| Crystal | Space group | Case | Method | Remark | Energy of formation [eV/atom] | observed |
|---|---|---|---|---|---|---|
| tetragonal Co₂PtNi₅ | P4/mmm, #123 | - | DFT-r2SCAN | doubtful: it includes the strain energy of another functional's geometry | -0.03 | - |
| Ga2TeSe | R3m | - | r2SCAN+D3(BJ) | - | -0.52 | - |
| monoclinic TiV₃O₈ | C2/m, #12 | - | DFT (LDA) | doubtful: it includes the strain energy of another functional's geometry | -2.91 | - |
| NbW4GeSi9 | I4mm | - | DFT-r2SCAN | doubtful: it includes the strain energy of another functional's geometry | -0.28 | - |
| beta-trisilicon tetranitride | P6₃/m, #176 | - | MACE-MPA-0 (machine-learned potential) | - | -1.17 | formation enthalpy = -828 kJ/mol, or -1.226 eV/atom (powder, 298.15 K, fluorine combustion calorimetry) |
| trigonal WVS₃Se | P3m1, #156 | - | DFT (LDA) | doubtful: it includes the strain energy of another functional's geometry | -1.09 | - |
| rhombohedral NiCdTi₂O₆ | R3, #146 | - | PW91 | doubtful: it includes the strain energy of another functional's geometry | -2.25 | - |
| hexagonal TaMoN₂I₂ | P6̄m2, #187 | - | DFT-r2SCAN | doubtful: it includes the strain energy of another functional's geometry | 0.19 | - |
| tetragonal NaCuO₂ (sodium cuprate(III)) | P4/mmm, #123 | - | SevenNet-l3i5 (machine-learned potential) | - | -0.77 | - |
| orthorhombic Sr₂V₃Ag₂O₁₀ | Fmm2, #42 | - | PBE+U | - | -2.26 | - |
| hexagonal CoCu₂Sn | P6̄m2, #187 | - | DFT-PBEsol | not the ground state | 0.46 | - |
| hexagonal WNbSe₄ | P6̄m2, #187 | - | DFT-r2SCAN | doubtful: it includes the strain energy of another functional's geometry | -0.79 | - |
| orthorhombic SnC₂O₆ | C222, #21 | - | DFT-PBE | - | -0.77 | - |
| orthorhombic Ge₃Se₂Te | Immm, #71 | - | LAK | doubtful: it includes the strain energy of another functional's geometry | 0.09 | - |
| orthorhombic MgAg₂CrF₇ | Imma, #74 | - | PBE+U | - | -2.63 | - |
| NbMoN2 | P-6 | - | SevenNet-l3i5 (machine-learned potential) | - | -0.74 | - |
| cubic SnPb₃Te₄ | Pm3̄m, #221 | - | PBE+rVV10L | - | -0.37 | - |
| Cd4As2Se | P-6m2 | - | revTPSS | doubtful: it includes the strain energy of another functional's geometry | -0.06 | - |
| FeSi-type osmium monosilicide | P2₁3, #198 | - | PET-OMAD-S (machine-learned potential) | - | -0.40 | formation enthalpy = -65.2 kJ/mol (298 K) |
| orthorhombic RuTaO₄ | Cmmm, #65 | - | DFT-PBE | doubtful: it includes the strain energy of another functional's geometry | -1.85 | - |
| GaAlNP | R3m | - | DFT-PBE | - | -0.23 | - |
| monoclinic PbCdCl₄ | P2/m, #10 | - | DFT-PBE | doubtful: it includes the strain energy of another functional's geometry | -1.13 | - |
| monoclinic TiTaNbN₃ | C2/c, #15 | - | DFT (LDA) | - | -1.90 | - |
| tetragonal MoAs₂ (molybdenum diarsenide) | I4/mmm, #139 | - | PBE+D3(BJ) | - | -0.05 | - |
| ZrVN | Pmn21 | - | DFT-r2SCAN | doubtful: it includes the strain energy of another functional's geometry | -1.11 | - |
| orthorhombic W₂MoVS₈ | Pmm2, #25 | - | PBE+rVV10L | doubtful: it includes the strain energy of another functional's geometry | -0.92 | - |
| tetragonal CuGeO₂ | P4/nmm, #129 | - | DFT (LDA) | doubtful: it includes the strain energy of another functional's geometry | -0.86 | - |
| tetragonal BaSr₂Ti₃O₉ | P4/mmm, #123 | - | AM05 | - | -3.37 | - |
| hexagonal ZnAl₂GeO₆ | P6̄m2, #187 | - | DFT-r2SCAN | - | -2.20 | - |
| half-Heusler TaFeSb | - | - | DFT-r2SCAN | - | -0.19 | - |
| orthorhombic Hf₃SiO₈ | Cmmm, #65 | Pmmm order | DFT-PBEsol | - | -3.33 | - |
| Hg3SSeTe | P3m1 | - | SevenNet-0 (machine-learned potential) | - | -0.16 | - |